crystal & space group & case & method & remark & result & experiment \\
\hline
α-NaS & - & +2% (0001) biaxial strain, out-of-plane dimension fixed & GGA-PBE & - & average electron effective mass 0.39 m_e & - \\
2H-SiC & P63mc & -0.75% uniaxial strain along [11-20] & GGA-PBEsol & - & directional harmonic mean hole mass ⟨1/m$_h$*⟩⁻¹ 0.705 m_e; strain-induced change in total energy 0.887 meV/atom; σ$_{uniaxial}$ (tensile > 0) -3.634 GPa & unstrained SiC (phase not stated): hole mass 1 m_e (mean value) \\
WTeO$_6$ & R-3 & - & GGA-PBEsol & - & cell volume per atom 12.2 Å^3/atom & - \\
cubic SrF$_2$ & - & - & GW (G0W0 from PBE) & - & calculated band-gap energy 10.20 eV & - \\
InVSe$_4$ & P2$_1$/c & - & MACE-MPA-0 (machine-learned potential) & without LO-TO splitting & top zone-centre optical mode 199 cm⁻¹ & - \\
BiTe & P-3m1 & +1.6% biaxial strain in the (0001) plane & PBE+D3(BJ) & - & cell volume per atom 34.1 Å^3/atom & unstrained BiTe (P-3m1): volume 33.89 Å³/atom (diffraction) \\
ZrPtSb$_2$Br$_2$ & Pm & - & rVV10 & - & volumetric mass density 7.014 g/cm³; mean nearest-neighbour (NN) spacing 2.700 Å; cell parameter a 6.138 Å; b-axis lattice constant 3.702 Å; lattice constant c 7.218 Å; lattice angle β of the conventional cell 95.51 degrees & - \\
NbW₂ReS₈ & Pmm2, #25 & ε_[001] = +1.6%, uniaxial & rev-vdW-DF2 & - & maximum distance from Re to its first-shell neighbors 2.409 Å; mean ε$_{trans}$ -0.310 % & - \\